First-principles data

Experiment gives SiC (cubic, F-43m) at ambient pressure a smallest direct gap of 6.0 eV (300 K). At the HSE06+D3(BJ) level, 2H-SiC (space group P63mc) (at 4 GPa) shows a computed smallest direct gap of 5.123 eV. At the HSE06@PBE level, TlSbO3 (space group R-3) shows a computed smallest direct gap of 3.266 eV. In experiments on unstrained GeO2 (rutile, P42/mnm), the band gap is 4.68 eV. According to PBEsol, rutile GeO2 (space group P42/mnm) (+1.5% biaxial strain in the (001) plane) has a computed smallest direct gap of 1.484 eV. According to HSE06@PBE, InAl2As3 (space group Imm2) (in the GaAl2As3 lattice) has a computed smallest direct gap of 2.060 eV. Experimentally, ZnIn2S4 (hexagonal, P63mc) has a band gap of 2.4 eV (powder, UV-vis diffuse reflectance). At the HSE06@PBE level, cubic spinel ZnIn2S4 shows a computed smallest direct gap of 2.460 eV. According to HSE06, marcasite FeS2 (space group Pnnm) (uniaxial strain ε = +1.5% along [001]) has a computed smallest direct gap of 2.645 eV. According to vdW-DF-C09, ordered Mg0.5Cd0.5Te (space group R3m) has a computed smallest direct gap of 1.362 eV. According to GW (G₀W₀@PBE), Na2O (space group Fm-3m) (uniaxial strain ε = -1% along [001]) has a computed smallest direct gap of 3.695 eV.